## TlPuTe2 [R-3m]
r²SCAN+rVV10 shifted to the HSE06 gap results
ordinary index n$_{o}$ at 589 nm (E ⊥ c): 3.54
n$_{c}$(589 nm): 3.07

## BaCoOsO6 [P312]
r²SCAN+U shifted to the HSE06 gap results
ordinary index n$_{o}$ at 589 nm (E ⊥ c): 2.91
n$_{c}$(589 nm): 2.65

## triclinic K$_{2}$TlRuBr$_{6}$ [P$\bar{1}$]
r²SCAN+rVV10 shifted to the HSE06 gap results
principal refractive index at 589 nm (56° from a): 1.99
principal refractive index at 589 nm (35° from a): 2.23
refractive index at 589 nm at 27° to the c axis: 2.32

## C12H8O4 [P-1]
r²SCAN+rVV10 shifted to the HSE06 gap results
principal refractive index at 589 nm (28° from a): 1.53
index of refraction at 31° to the b-axis for a wavelength of 589 nm: 2.07
refractive index at 589 nm at 24° to the c axis: 2.44

## monoclinic MnPaSeS$_{2}$ [P2$_{1}$/m]
r²SCAN shifted to the HSE06 gap results
refractive index for 589 nm light polarised parallel to the b-axis: 2.29
principal refractive index at 589 nm (33° from a): 3.15
refractive index at 589 nm at 54° to the c axis: 3.34

## orthorhombic RaPb$_{2}$S$_{3}$ [Immm]
r²SCAN shifted to the HSE06 gap + spin-orbit coupling results
refractive index for 589 nm light polarised parallel to the a-axis: 3.71
refractive index for 589 nm light polarised parallel to the b-axis: 4.12
n$_{c}$(589 nm): 3.61

## tetragonal AgCu$_{2}$InF$_{8}$ [I$\bar{4}$]
r²SCAN shifted to the HSE06 gap results
ordinary index n$_{o}$ at 589 nm (E ⊥ c): 1.86
n$_{c}$(589 nm): 1.70

## rhombohedral Ho$_{6}$WO$_{12}$ [R$\bar{3}$]
r²SCAN shifted to the HSE06 gap results
ordinary index n$_{o}$ at 589 nm (E ⊥ c): 2.08
n$_{c}$(589 nm): 2.04

## Rb2LiAlBr6 [P-3m1]
r²SCAN+rVV10 shifted to the HSE06 gap results
ordinary index n$_{o}$ at 589 nm (E ⊥ c): 1.83
n$_{c}$(589 nm): 1.82

## monoclinic ordered VI$_{0.5}$Br$_{1.5}$ [C2/m]
r²SCAN+U+rVV10 shifted to the HSE06 gap results
index of refraction for 589 nm light polarized perpendicular to the bc-plane: 2.01
n$_{c}$(589 nm): 2.07
refractive index for 589 nm light polarised parallel to the b-axis: 2.08

## triclinic C$_{17}$H$_{12}$FNO [P$\bar{1}$]
r²SCAN+rVV10 shifted to the HSE06 gap results
index of refraction at 43° to the b-axis for a wavelength of 589 nm: 1.69
principal refractive index at 589 nm (32° from a): 2.02
refractive index at 589 nm at 51° to the c axis: 2.14

## triclinic C$_{14}$H$_{20}$MnN$_{2}$O$_{10}$ [P$\bar{1}$]
r²SCAN+rVV10 shifted to the HSE06 gap results
index of refraction at 10° to the b-axis for a wavelength of 589 nm: 1.52
principal refractive index at 589 nm (24° from a): 1.68
refractive index at 589 nm at 35° to the c axis: 1.89

## monoclinic Y$_{2}$NiPtO$_{6}$ [P2$_{1}$/c]
r²SCAN+U shifted to the HSE06 gap results
refractive index at 589 nm at 45° to the c axis: 2.29
principal refractive index at 589 nm (10° from a): 2.32
refractive index for 589 nm light polarised parallel to the b-axis: 2.36

## Mn2GeO4 [Pnma]
r²SCAN+U shifted to the HSE06 gap results
refractive index for 589 nm light polarised parallel to the a-axis: 1.87
refractive index for 589 nm light polarised parallel to the b-axis: 1.90
n$_{c}$(589 nm): 1.94
lab value: Mn2GeO4 (high-pressure form, orthorhombic, Pbam): refractive index 2.04 (mean index)

## monoclinic ZnGeAsP [Cc]
r²SCAN shifted to the HSE06 gap results
refractive index nearly perpendicular to (100) at a wavelength of 589 nm: 3.89
refractive index for 589 nm light polarised parallel to the b-axis: 3.93
refractive index at 589 nm at 5° to the c axis: 4.01

## orthorhombic Lu(SeO$_{3}$)Cl [Pnma]
r²SCAN shifted to the HSE06 gap results
refractive index for 589 nm light polarised parallel to the a-axis: 1.80
refractive index for 589 nm light polarised parallel to the b-axis: 1.84
n$_{c}$(589 nm): 1.90

## Y3CuSnS7 [P63]
r²SCAN shifted to the HSE06 gap results
ordinary index n$_{o}$ at 589 nm (E ⊥ c): 2.78
n$_{c}$(589 nm): 2.75

## triclinic C$_{14}$H$_{14}$CdCl$_{2}$N$_{2}$O$_{4}$ [P$\bar{1}$]
r²SCAN+rVV10 shifted to the HSE06 gap results
index of refraction at 27° to the b-axis for a wavelength of 589 nm: 1.59
principal refractive index at 589 nm (21° from a): 1.89
refractive index at 589 nm at 25° to the c axis: 2.07

## rhombohedral Tb$_{7}$NiI$_{12}$ [R$\bar{3}$]
r²SCAN+rVV10 shifted to the HSE06 gap results
ordinary index n$_{o}$ at 589 nm (E ⊥ c): 2.32
n$_{c}$(589 nm): 2.12

## manganese(II) tungstate [C2/c, #15]
r²SCAN+U shifted to the HSE06 gap results
refractive index for 589 nm light polarised parallel to the b-axis: 2.12
refractive index at 589 nm normal to the ab plane: 2.26
refractive index for 589 nm light polarised parallel to the a-axis: 2.42
lab value: MnWO4 (huebnerite, P2/c): refractive index 2.22 (at 589 nm)

## rhombohedral PbPu(BO$_{3}$)$_{2}$ [R$\bar{3}$]
r²SCAN shifted to the HSE06 gap results
ordinary index n$_{o}$ at 589 nm (E ⊥ c): 2.06
n$_{c}$(589 nm): 1.99

## orthorhombic Pb$_{3}$CdCl$_{8}$ [C222]
r²SCAN shifted to the HSE06 gap + spin-orbit coupling results
refractive index for 589 nm light polarised parallel to the a-axis: 2.13
refractive index for 589 nm light polarised parallel to the b-axis: 2.04
n$_{c}$(589 nm): 2.20

## triclinic C$_{19}$H$_{14}$F$_{3}$N$_{3}$ [P$\bar{1}$]
r²SCAN+rVV10 shifted to the HSE06 gap results
index of refraction at 49° to the b-axis for a wavelength of 589 nm: 1.54
principal refractive index at 589 nm (30° from a): 2.01
index of refraction at 42° to the b-axis for a wavelength of 589 nm: 2.42

## ZnP2S6 [C2/c]
r²SCAN shifted to the HSE06 gap results
refractive index at 589 nm normal to the ab plane: 2.47
refractive index for 589 nm light polarised parallel to the b-axis: 2.55
refractive index for 589 nm light polarised parallel to the a-axis: 2.61

## GaTaO4 [I41md]
r²SCAN shifted to the HSE06 gap results
ordinary index n$_{o}$ at 589 nm (E ⊥ c): 2.11
n$_{c}$(589 nm): 2.21

## C7H6FNS [P-1]
r²SCAN+rVV10 shifted to the HSE06 gap results
principal refractive index at 589 nm (18° from a): 1.66
index of refraction at 41° to the b-axis for a wavelength of 589 nm: 2.04
refractive index at 589 nm at 47° to the c axis: 2.19

## VBO4 [P-1]
r²SCAN shifted to the HSE06 gap results
refractive index at 589 nm at 40° to the c axis: 2.05
index of refraction at 46° to the b-axis for a wavelength of 589 nm: 2.07
principal refractive index at 589 nm (34° from a): 2.10

## orthorhombic CdSiN$_{2}$ [Pna2$_{1}$]
r²SCAN shifted to the HSE06 gap results
refractive index for 589 nm light polarised parallel to the a-axis: 2.23
refractive index for 589 nm light polarised parallel to the b-axis: 2.31
n$_{c}$(589 nm): 2.29

## trigonal BaVMo$_{2}$O$_{8}$ [P$\bar{3}$m1]
r²SCAN+U shifted to the HSE06 gap results
ordinary index n$_{o}$ at 589 nm (E ⊥ c): 3.97
n$_{c}$(589 nm): 2.67

## orthorhombic PbSO$_{3}$ [Pnma]
r²SCAN shifted to the HSE06 gap + spin-orbit coupling results
refractive index for 589 nm light polarised parallel to the a-axis: 2.14
refractive index for 589 nm light polarised parallel to the b-axis: 2.11
n$_{c}$(589 nm): 2.15
lab value: PbSO3 (P21/m): refractive index 2.052 (at 589 nm, immersion liquids)

## triclinic CsIrF$_{6}$ [P$\bar{1}$]
r²SCAN shifted to the HSE06 gap results
refractive index for 589 nm light polarised parallel to the a-axis: 1.20
refractive index at 589 nm at 44° to the c axis: 1.59
index of refraction at 36° to the b-axis for a wavelength of 589 nm: 1.66

## trigonal RbMnCrF$_{6}$ [P312]
r²SCAN+U shifted to the HSE06 gap results
ordinary index n$_{o}$ at 589 nm (E ⊥ c): 1.45
n$_{c}$(589 nm): 1.43